Compound	Symmetry	System	measured	Method	Remark	Result
zinc tantalum oxide (ZnTa₂O₆)	No. 12	-	-	r²SCAN	doubtful	electron effective mass 0.93 m_e
zirconium indium telluride (ZrInTe)	No. 129	phosphorus substitutional on tellurium, 1 in 8	-	r²SCAN+SOC	-	substitutional energy 0.32 eV
Cd3Hg2ZnSbSe5	Cm	far pair	-	PBEsol	-	calculated electronic gap between occupied and empty levels 0.000 eV
MgRhNiIn	F-43m	-	-	r²SCAN	-	electronic density of states near the Fermi level (within about 0.4 eV) 0.417 states/eV per atom
HfBa₂OS₃ (010)	No. 71	5.0 Å film	-	PBEsol	-	calculated smallest direct gap 2.657 eV
In2Ga3P2Sb3	Cm	(010) surface, 8.5 Å film	-	r²SCAN+D3(BJ)-ATM	-	calculated smallest direct gap 1.304 eV
Ba-Cu-Al compound BaCu₂Al	No. 194	(101̄0) face, 3.7 Å film	-	r²SCAN	doubtful	electronic density of states near the Fermi level (within about 0.2 eV) 0.792 states/eV per atom
hexagonal La₂O₃	No. 164	silicon substitutional on oxygen (6-fold site), 5.56% Si	-	r²SCAN	doubtful: two programs disagree under PBEsol	maximum site-projected spin moment 0.477 Bohr magnetons
Sc₆Si₂Te₃Se	No. 2	neutral vacant tellurium site (site 1 of 2), 36-atom cell, from the pure elements	-	PET-OMat-S (machine-learned potential)	-	defect formation energy 3.38 eV
potassium lithium indium arsenide (K₂LiInAs₂)	No. 64	(010) face, 7.8 Å film	-	HSE06	-	E_surf 0.13 J/m2
hafnium zirconium vanadium antimonide (Hf₄Zr₂VSb₂)	No. 38	-	-	r²SCAN	-	calculated VBM–CBM gap 0.00 eV
ScIn2AlN4	Amm2	Cd substituting for Sc, 1 in 4	-	PBEsol	-	substitutional energy 5.77 eV
chalcopyrite CdSiAs₂	-	selenium substitutional on cadmium, 1 in 10	-	HSE06	-	length of lattice vector a 5.972 Å; lattice constant c 10.79 Å; ⟨d⟩ from the doped site to its 4 NNs 2.755 Å; volume change per atom 0.217 %
cadmium mercury zinc selenide (CdHg₂Zn₂Se₅)	No. 119	(100) face, 8.3 Å film	-	PBEsol	-	E_surf 0.28 J/m2
La-Ti-Ni compound LaTi₇Ni₄	No. 8	close pair	-	r²SCAN	-	electronic density of states near the Fermi level (within about 0.4 eV) 1.160 states/eV per atom; pair interaction energy (negative = attractive) -0.866 eV
V-W compound V₃W₅	No. 229	niobium substitutional on tungsten (next to 6 V and 2 W), 1 in 20	-	PET-OMAD-S (machine-learned potential)	-	substitutional energy 0.21 eV
bismuth vanadium oxide (Bi₄V₂O₁₁)	No. 2	germanium substitutional on bismuth (site 1 of 2), 1 in 8	-	PBE0	-	calculated largest energy gap near the Fermi level 3.148 eV; calculated electronic gap between occupied and empty levels 3.148 eV; net μ_spin per cell 1 Bohr magnetons; maximum site-projected spin moment 0.756 Bohr magnetons
Sc5Si3	P63/mcm	Rh substituting for Sc (8-fold site), 1 in 20	-	PBEsol	-	electronic density of states near the Fermi level (within about 0.4 eV) 0.702 states/eV per atom
Ti3Co2Au3	P-62m	(10-10) surface, 17.6 Å film	-	vdW-DF3-opt2	-	work function 4.34 eV
Ca-Rh-Ni compound Ca₂Rh₃Ni	No. 166	platinum substitutional on nickel, 1 in 4	-	r²SCAN	-	electronic density of states near the Fermi level (within about 0.4 eV) 0.829 states/eV per atom
Ni-Au-Ga compound Ni₂AuGa	No. 51	-	-	HSE06	-	electronic density of states near the Fermi level (within about 0.2 eV) 0.368 states/eV per atom
SnPb₄Se₄Te	No. 8	-	-	PBEsol	-	calculated electronic gap between occupied and empty levels 0.099 eV
Ag-In compound Ag₇In	No. 225	cadmium substitutional on indium, 1 in 4	-	r²SCAN	doubtful	substitutional energy 0.02 eV
magnesium cadmium selenide (MgCd₂Se₃)	No. 8	-	-	r²SCAN	-	length of lattice vector a 22.30 Å; unit cell dimension b 4.297 Å; lattice constant c 7.430 Å
La₅As₃PSb	No. 8	-	-	MACE-MPA-0 (machine-learned potential)	-	polycrystalline shear modulus in the Voigt-Reuss-Hill approximation 39.79 GPa; E_Hill 97.64 GPa; highest Γ-point phonon frequency of the simulation cell 207.2 cm-1; enthalpy of mixing ΔH_mix from the C2/m end members La₅P₄Sb and La₅As₄Sb 2.168 meV/atom; Poisson's ratio ν_H in the Hill approximation 0.227; polycrystalline longitudinal sound velocity 4.386 km/s
BaSbAsP	No. 8	-	-	PET-OMAD-S (machine-learned potential)	-	heat of formation -0.56 eV/atom
hawleyite (CdS)	-	-	volume = 24.81 Å³/atom (diffraction)	SCAN	-	average volume per atom 25.1 A^3/atom
manganese iron germanide (MnFeGe)	No. 189	-	-	PBEsol	-	length of lattice vector a 6.462 Å; lattice constant c 3.103 Å
Ba-Au-Sn compound BaAu₂Sn	No. 194	lead substitutional on tin, 1 in 8	-	PBEsol	-	electronic density of states near the Fermi level (within about 0.4 eV) 0.507 states/eV per atom
AlInPSb	No. 1	neutral vacant antimony site (site 2 of 4), 32-atom cell	-	rVV10	-	calculated electronic gap between occupied and empty levels 0.000 eV
ScAlO3 perovskite	Pnma	Te substituting for Al, 1 in 8	-	r²SCAN	-	substitutional energy 11.57 eV
Rh-In compound Rh₅In₇	No. 107	-	-	r²SCAN	-	length of lattice vector a 8.691 Å; lattice constant c 6.257 Å